Calculated properties

1. Ba4Ge3S9Cl2 (space group No. 173), geometry from r2SCAN plus rVV10 nonlocal correlation: PBEsol-1/2 calculated band gap 3.29 eV; vs measured: band gap = 2.91 eV (hexagonal)
2. KNb3O8 (space group Cmcm): rVV10 lattice constant a 3.833 Å, lattice constant b 21.304 Å, lattice constant c 9.018 Å; vs measured: a = 3.799, b = 21.16, c = 8.903 Å (diffraction, on the paper's own axes)